GGA-PBEsol predicts that V₂Ag₄O₇ (space group #61) (remark: it relaxed far from the starting structure) has a calculated minimum direct band gap of 1.05 eV.
As measured, RuSb2 (Pnnm) has a smallest direct gap of 0.79 eV (orthorhombic marcasite-type, single crystal, along c, infrared reflectivity). HSE06+D3 predicts that marcasite-type RuSb₂ has a calculated minimum direct band gap of 0.95 eV.
In the lab, Zn2GeO4 (R-3) shows a band gap of 4.68 eV. optB86b-vdW predicts that phenacite-type Zn₂GeO₄ has a calculated minimum direct band gap of 2.06 eV.
Measurements on Ag8GeS6 (Pna21) find a band gap of 1.4 eV (single crystal). r2SCAN0 gives argyrodite (Ag₈GeS₆) (r2SCAN-optimized structure) a calculated minimum direct band gap of 2.47 eV.
In the lab, Hg3Se2Br2 (C2/m) shows a band gap of 2.22 eV (direct). optB86b-vdW gives Hg3Se2Br2 (space group C2/m) a calculated minimum direct band gap of 1.28 eV.
HISS gives WCeO₄Cl (space group #7) (geometry: r2SCAN+U) a calculated minimum direct band gap of 4.07 eV.
G0W0@r2SCAN, plus r2SCAN's shift by spin-orbit coupling predicts that Al₂ZnO₄ spinel (space group #227) (r2SCAN-optimized structure) has a calculated minimum direct band gap of 7.22 eV.
In experiments on KClO3 (P21/m), the band gap is 8.0 eV (reflection and photoemission yield spectra). r2SCAN0 predicts that monoclinic KClO₃ (space group #11) has a calculated minimum direct band gap of 8.44 eV.
When BaZrS3 (Pnma) is measured, the band gap is 1.88 eV (powder, diffuse reflectance). QSGW gives perovskite BaZrS3 (space group Pnma) (on the r2SCAN+rVV10 structure) a calculated minimum direct band gap of 2.35 eV.
Experimentally, PbS (Fm-3m) has a smallest direct gap of 0.41 eV (rocksalt, 300 K, direct). HSE06 with spin-orbit coupling predicts that galena (PbS) (space group #225) (based on the r²SCAN-rVV10 crystal structure) has a calculated minimum direct band gap of 0.30 eV.
r²SCAN predicts that Na₂Be₄B₄O₁₁ (space group #1) has a calculated minimum direct band gap of 5.66 eV.
When RbH3Se2O6 (P212121) is measured, the optical gap is 4.84 eV (single crystal, 293 K, optical absorption edge). LC-ωPBE predicts that RbH₃Se₂O₆ (space group #19) (r2SCAN-optimized structure) has a calculated minimum direct band gap of 11.26 eV.
Experimentally, SrNa2GeS4 (R3c) has a band gap of 3.8 eV (powder, optical absorption edge). LC-ωPBE gives SrNa₂GeS₄ (space group #161) (r2SCAN-optimized structure) a calculated minimum direct band gap of 8.96 eV.
PBE0 gives Ba2V4Te3O18 (space group C2/c) a calculated minimum direct band gap of 5.11 eV.
Experimentally, YPO4 (I41/amd) has an optical gap of 8.55 eV (powder, 7 K, exciton peak in VUV luminescence excitation spectrum). G0W0@r2SCAN predicts that xenotime YPO₄ (r2SCAN-optimized structure) has a calculated minimum direct band gap of 9.29 eV.
revPBE+D3 predicts that ZnEr₂BaO₅ (space group #62) (remark: 4f levels left out) has a calculated minimum direct band gap of 3.17 eV.